Calculated properties

Q: What does r2SCAN+U give for SrYCr2O8 [F222]?
A: The C11 is 234 GPa, the C12 is 67.1 GPa, the C13 is 67.5 GPa, the C22 is 123 GPa, the C23 is 109 GPa and the C33 is 128 GPa.

Q: What does r2SCAN+rVV10 give for ordered CsNa₀.₅Li₁.₅As [#6]?
A: The volume per atom is 28.1 Å³ per atom.

Q: What does r²SCAN give for TaTiSbO₆ [#2]?
A: The electron occupation of the 5p subshell per antimony atom is 1.4, the occupied Sb 5p band centre relative to the VBM is -3.62 eV, the electron occupation of the 2p subshell per oxygen atom is 4.9 and the occupied O 2p band centre relative to the VBM is -2.98 eV.

Task: estimate the r2SCAN shifted to the HSE06 gap result for CsIO₄ (cesium metaperiodate) [#62].
Answer: refractive index extrapolated to infinite wavelength 1.69, optical dielectric constant 2.86, n(589 nm) 1.72, static electronic birefringence 0.002, birefringence at 589 nm 0.003 and Abbe number 35

Task: estimate the r²SCAN result for A15 PdV₃.
Answer: real part of the dielectric constant at a wavelength of 633 nm -11 and dielectric loss factor ε″ at 633 nm wavelength 36

Q: What does r2SCAN+rVV10 shifted to the HSE06 gap give for Al₃AsTe₃ [#8]?
A: The calculated offset of the absorption onset above the band gap is 1.12 eV, the direct absorption edge (α = 10 μm⁻¹) is 3.20 eV, the direct absorption coefficient at 589 nm is 0.44 per μm and the theoretical maximum power conversion efficiency of a 0.5 μm thick solar cell from direct absorption is 11.4 %.

Task: estimate the r²SCAN result for palladium bismuth antimonide (Pd₈Bi₂Sb) [#12].
Answer: imaginary part of the interband dielectric function at 0.5 eV 67, imaginary part of the interband dielectric function at 0.75 eV 52, imaginary part of the interband dielectric function at 1 eV 43, imaginary part of the interband dielectric function at 1.25 eV 33, imaginary part of the interband dielectric function at 1.5 eV 26 and imaginary part of the interband dielectric function at 2 eV 18

Task: estimate the r²SCAN result for LiMgPdSn-type RuCoFeSi.
Answer: magnetization M 1.25 μB per atom
In experiments on it, the saturation moment per atom is 1.2 μB (5 K, isothermal magnetisation).

Q: What does r²SCAN give for MgAl₂P₃O₁₂ [#9]?
A: The calculated total gap width in the non-metallic spin channel is 6.33 eV.

Q: What does r²SCAN give for SrEuCu₂Sn₄ intermetallic [#38]?
A: The ρλ figure of merit along the worst transport axis is 51.3 ×10⁻¹⁶ Ω m².

Task: estimate the r²SCAN result for TiFe₂Ir intermetallic [#216].
Answer: μ_Ti -0.48 μ_B and μ_Ir 0.50 μ_B

Q: What does r2SCAN+rVV10 give for barium strontium magnesium chloride (BaSr₂MgCl₈) [#10]?
A: The electron occupation of the 5p subshell per barium atom is 6.0, the occupied Ba 5p band centre relative to the VBM is -10.52 eV, the electron occupation of the 3p subshell per chlorine atom is 5.8 and the occupied Cl 3p band centre relative to the VBM is -1.18 eV.

Q: What does r²SCAN give for La₃Pt₄Au₂ intermetallic [#12]?
A: The total DOS at the Fermi energy calculated with SOC is 0.46 per eV per atom.

Task: estimate the r²SCAN result for MgZrRuIr intermetallic [#216].
Answer: CIE 1976 lightness 71, CIELAB a* 17, b* coordinate in CIELAB colour space -2 and chroma (C*ab) 17

Task: estimate the r²SCAN result for rubidium protactinium sulfide (RbPaS₃) [#221].
Answer: bandgap (r2SCAN, SOC not included) 1.50 eV

Q: What does r²SCAN give for Y2CoGa2 [C2/m]?
A: The C11 is 112 GPa, the C12 is 53.4 GPa, the C13 is 44.3 GPa, the C22 is 131 GPa, the C23 is 44.9 GPa and the C33 is 150 GPa.

Q: What does r²SCAN give for Y₂IrSn₂ intermetallic [#12]?
A: The volume per atom is 24.1 Å³ per atom.

Q: What does r²SCAN give for ordered Nb₃W₀.₅Mo₀.₅ [#38]?
A: The CIE 1976 lightness is 80, the CIELAB a* is 1, the b* coordinate in CIELAB colour space is -1 and the chroma (C*ab) is 1.

Task: estimate the r²SCAN result for francium neptunium oxide (FrNp₂O₇) [#10].
Answer: volume per atom 18.9 Å³ per atom

Q: What does r2SCAN + SOC give for potassium strontium tantalum sulfide (KSrTaS₄) [#11]?
A: The valence-band spin-splitting energy is 0.00 meV, the valence-band spin-splitting strength αv is 0.00 eV Å, the conduction band spin-splitting energy is 0.00 meV and the conduction-band spin-splitting constant α is 0.00 eV Å.

Task: estimate the r2SCAN+rVV10 result for KC₆O₃NH₂Cl₂ [#2].
Answer: volume per atom 13.6 Å³ per atom

Task: estimate the r²SCAN result for SrRu2Al9 [P6/mmm].
Answer: minimum ruthenium–aluminum bond distance d_min 2.36 Å and minimum strontium–aluminum bond distance d_min 3.58 Å

Q: What does r²SCAN give for strontium platinum vanadium oxide (SrPtV₂O₈) [#164]?
A: The calculated minimum direct band gap is 2.34 eV and the calculated band gap in the presence of spin-orbit coupling is 2.13 eV.

Task: estimate the r²SCAN result for NiSe (nickel(II) selenide) [#136].
Answer: volume per atom 18.8 Å³ per atom
In the lab, NiSe (P63/mmc) shows a volume of 15.55 Å³/atom (diffraction).